Computed values

HfSnSe2Te2(100) (C2/m), thickness t = 12.4 Å | MACE-MPA-0 (machine-learned potential) | surface formation energy 0.01 J/m^2
CuTa2O6(001) (P-1), thickness t = 11.9 Å | HSE12s (remark: not the ground state) | largest atomic spin magnetic moment 0.841 Bohr magnetons
ordered MgBr0.5I1.5 (Pm) | rVV10 | calculated max. energy gap near EF 3.183 eV | calculated highest occupied to lowest unoccupied eigenvalue gap 3.183 eV
CeCo3B2 (P6/mmm) | HISS | density of states within about 0.4 eV of the Fermi energy 0.306 states/eV per atom
Cs2TaBrCl3I2 (Fmm2) | DFT-PBEsol | bulk modulus K 11 GPa
Sr3CoPtO6 (R-3c), Ga_Pt, 1 out of 4 | DFT-HSE06 (remark: doubtful) | calculated max. energy gap near EF 1.639 eV
Ba2SrWO6(010) (C2/m), thickness t = 6.0 Å | DFT-PBEsol | calculated smallest direct gap 2.594 eV
RhAl4Ge(110) (I41/amd), thickness t = 4.2 Å | DFT-r2SCAN (remark: doubtful) | density of states within about 0.2 eV of the Fermi energy 0.358 states/eV per atom
PbSnSSe (Pm), two-dimensional (2D) nanosheet, 2-layer stack | DFT-HSE06 (remark: doubtful) | IP 5.27 eV
Mg2GaAl2 (P2/m), (001) surface, 20.7 Å film | DFT-r2SCAN (remark: doubtful) | electron work function 4.04 eV
hexagonal InGaO3 (P63/mmc), Pd substituting for In, 1 in 8 | DFT (LDA) | M_tot per cell 0.959 Bohr magnetons | largest atomic spin magnetic moment 0.523 Bohr magnetons
Ba4PI5 (C2/m), (010) surface, 9.7 Å film | DFT-PBEsol | surface formation energy 0.32 J/m^2
Ca2Ir2Al3 (C2/m) | DFT-HSE06 | density of states within about 0.2 eV of the Fermi energy 0.378 states/eV per atom
Sc6O5 (C2/m) | DFT-r2SCAN | heat of formation -2.87 eV atom⁻¹
huntite-type DyAl3B4O12, V_O (q = 0) (site 1 of 3), periodic cell with 40 atoms | r2SCAN+SOC | M_tot per cell 9.914 Bohr magnetons | largest atomic spin magnetic moment 4.694 Bohr magnetons | maximum magnitude of the site-projected orbital moment 0.775 Bohr magnetons
La2NBi (P4/nmm), (100) surface, 9.5 Å film | DFT-PBEsol | IP 2.96 eV
KRhSe2(10-10) (P-3m1), thickness t = 13.2 Å | HISS+SOC | calculated smallest direct gap 1.863 eV
Cu2GeS2Te (Imm2), (100) surface, 7.8 Å film | PET-OMat-S (machine-learned potential) | surface formation energy 0.29 J/m^2
Be2CuGaTe4 (I-42m), I_Te, 1 out of 16 | DFT-r2SCAN | calculated max. energy gap near EF 0.800 eV | calculated highest occupied to lowest unoccupied eigenvalue gap 0.000 eV
Fe2Mo (P63/mmc) | vdW-DF2 | density of states within about 0.4 eV of the Fermi energy 1.300 states/eV per atom | spin polarisation in the vicinity of the Fermi level 7.65 % | largest atomic spin magnetic moment 0.912 Bohr magnetons
RbTmO2 (R-3m) | PET-OMat-S (machine-learned potential) | atomic volume 16.9 Å³/atom [expt.: volume 16.57 Å³/atom (diffraction)]
Nb8W(110) (I4/mmm), thickness t = 6.9 Å | DFT-HSE06 | density of states within about 0.2 eV of the Fermi energy 0.941 states/eV per atom
PbGe4SeSTe3 (Cm) | DFT-r2SCAN | average distance from S to its 3 nearest neighbors 2.584 Å | average distance from Se to its 3 nearest neighbors 2.703 Å
Pb3SeTe2 (C2/c), (010) surface, 13.4 Å film | PET-OMat-S (machine-learned potential) | surface formation energy 0.23 J/m^2
CuSn4 (P4/nbm) | DFT (LDA) | atomic volume 22.8 Å³/atom
Sc2Pd9Te (P4/mmm), P_Te, 1 out of 4 | DFT-r2SCAN (remark: doubtful) | substitution energy E_sub -0.57 eV
MoReSe4 (Pmmn), two-dimensional (2D) nanosheet, 4-layer stack | rVV10 | electron work function 4.44 eV
ZrS3 (P21/m), Ag substituting for Zr, 1 in 8 | HSE06+D3(BJ) (remark: doubtful) | calculated max. energy gap near EF 0.584 eV [expt.: undoped ZrS3 (monoclinic, P21/m): optical gap 2.17 eV (single crystal, optical transmission)]
PtSSe (P-3m1), In_Pt, 1 out of 8 | r2SCAN+D3(BJ) | density of states within about 0.4 eV of the Fermi energy 0.208 states/eV per atom
La4CSe3 (P2/c), V_La (q = 0) (next to 2 C and 4 Se), periodic cell with 32 atoms | r2SCAN+D3(BJ)-ATM | density of states within about 0.4 eV of the Fermi energy 0.319 states/eV per atom
CsBH4 (F-43m) | DFT-HSE06 | atomic volume 16.8 Å³/atom
CaNi2Ga2(100) (P4/nmm), thickness t = 8.2 Å | mBEEF | calculated E_gap 0.00 eV